{"formula": "orthorhombic SnBr2", "sg": "Pnma", "case": "ε_[001] = -1.5%, uniaxial", "xc": "GW (G0W0@r²SCAN)", "calculated smallest direct gap [eV]": 3.622, "measured": "unstrained SnBr2 (Pnma): band gap 3.4 eV (powder, 300 K, diffuse reflectance)"}
{"formula": "C16H4Cl4N4", "sg": "P-1", "xc": "r²SCAN+D3(BJ)-ATM", "remark": "doubtful", "electron effective mass [electron masses]": 5.36}
{"formula": "tetragonal PbHg4S3Se2", "sg": "I4mm", "xc": "PET-OMAD-S (machine-learned potential)", "elastic constant C44 [GPa]": 16.52, "Poisson's ratio (Hill average)": 0.344, "longitudinal speed of sound in a polycrystal [km/s]": 3.120, "transverse speed of sound in a polycrystal [km/s]": 1.521, "elastic Debye temperature [K]": 180.2}
{"formula": "orthorhombic CoIrAgCu", "sg": "Pmm2", "xc": "r²SCAN+rVV10", "density of states within about 0.2 eV of the Fermi level [states/eV per atom]": 0.617, "mean Fermi velocity [10⁵ m/s]": 4.516, "spin polarisation near the Fermi level [%]": -23.86, "largest spin moment on one atom [μB]": 2.083}
{"formula": "tetragonal LaPb2TaO6", "sg": "I4/m", "case": "at p = 6 GPa", "xc": "r²SCAN", "volume [Å³ per atom]": 14.8}
{"formula": "trigonal Ga7AlSe5S3", "sg": "P3m1", "xc": "PET-OMat-S+D3(BJ) (machine-learned potential)", "volume [Å³ per atom]": 23.4}
{"formula": "rhombohedral Au8In3Sn", "sg": "R3m", "xc": "HSE03", "volume [Å³ per atom]": 20.6}
{"formula": "tetragonal Ag4InSn2Sb", "sg": "I4/mmm", "xc": "HSE", "formation energy [eV per atom]": 0.22}
{"formula": "orthorhombic CsUZrTe5", "sg": "Pmma", "xc": "HISS", "calculated band gap [eV]": 0.00}
{"formula": "rhombohedral Ti2HfVN4", "sg": "R3m", "xc": "mBEEF", "calculated band gap [eV]": 0.00}
{"formula": "Ca2BiI", "sg": "P3m1", "xc": "SCAN", "volume [Å³ per atom]": 39.9}
{"formula": "rhombohedral NaCa3Ta4N8", "sg": "R-3m", "xc": "r²SCAN", "lattice constant a [Å]": 6.298, "lattice constant c [Å]": 16.75, "density [g/cm³]": 8.479, "mean distance to the nearest neighbour [Å]": 2.223, "shortest distance from Na to its first shell of neighbours [Å]": 2.450, "longest distance from Na to its first shell of neighbours [Å]": 2.450}
{"formula": "orthorhombic In2Ga3P5", "sg": "Imm2", "xc": "HSE", "electron effective mass [electron masses]": 0.11}
{"formula": "Nb3Co4Ge4", "sg": "Immm", "xc": "r²SCAN", "bulk modulus [GPa]": 208}
{"formula": "triclinic C8H6N2O2Te4", "sg": "P-1", "xc": "r²SCAN+D3(BJ)", "volume [Å³ per atom]": 14.6}
{"formula": "monoclinic C6H10S2", "sg": "P21/c", "case": "biaxially strained by -1.5% in the (001) plane", "xc": "HISS", "electron effective mass [electron masses]": 0.77}
{"formula": "tetragonal Pt5Mn", "sg": "P4/mmm", "xc": "GGA-PBEsol", "remark": "not the ground state", "magnetic moment [μB per atom]": 0.58}
{"formula": "trigonal W2Re2S5Te3", "sg": "P3m1", "case": "biaxially strained by -1% in the (0001) plane", "xc": "LDA", "calculated band gap [eV]": 0.00}
{"formula": "rhombohedral WS2", "case": "ε_[1-100] = +1%, uniaxial", "xc": "HSE06+D3", "lattice constant a [Å]": 3.167, "lattice constant c [Å]": 18.90, "density [g/cm³]": 7.572, "mean distance to the nearest neighbour [Å]": 2.391, "shortest distance from S to its first shell of neighbours [Å]": 2.391, "longest distance from S to its first shell of neighbours [Å]": 2.400, "measured": "unstrained WS2 (3R, R3m): a = 3.16, c = 18.45 Å, density 7.73 g/cm³"}
{"formula": "trigonal InGa5AsP5", "sg": "P3m1", "xc": "LDA", "hole mass (harmonic mean over directions) [m_e]": 0.216}
{"formula": "trigonal Nb4Ge2BC", "sg": "P312", "xc": "r²SCAN", "calculated band gap [eV]": 0.00}
{"formula": "orthorhombic AlBiS", "sg": "Cmc21", "case": "biaxially strained by -3% in the (001) plane", "xc": "SCAN", "volume [Å³ per atom]": 26.2}
{"formula": "CaIrO3-type MgGeO3", "xc": "TASK", "electron effective mass [electron masses]": 0.36}
{"formula": "CoAg4Cu5", "sg": "P3m1", "xc": "SOGGA", "volume [Å³ per atom]": 13.4}